With rev-vdW-DF2, we obtain for hexagonal AlCuY in #189 a mean atomic volume of 18.9 A^3/atom.
With r²SCAN-L, we obtain for TiRh5 in Cmmm a mean atomic volume of 14.2 A^3/atom.
With GGA-PBEsol, we obtain for trigonal NbZrHf2N4 in #156 a mean atomic volume of 11.2 A^3/atom.
In the lab, TaB2 (P6/mmm) shows a volume of 8.93 Å³/atom (diffraction). With GGA-PBEsol, we obtain for TaB2 in R-3m a mean atomic volume of 10.3 A^3/atom.
With GFN1-xTB (tight binding), we obtain for trigonal Al4GaInP6 in #156 a mean atomic volume of 22.4 A^3/atom.
Calculations on rhombohedral Mg4S3Te in #160 with r²SCAN yield a mean atomic volume of 25.2 A^3/atom.
Calculations on monoclinic SnCdAu2SeTe3 in #8 with r²SCAN yield a mean atomic volume of 31.8 A^3/atom.
With rMS-RPBEl, we obtain for Sc2PdCu in P4/mmm a mean atomic volume of 17.8 A^3/atom.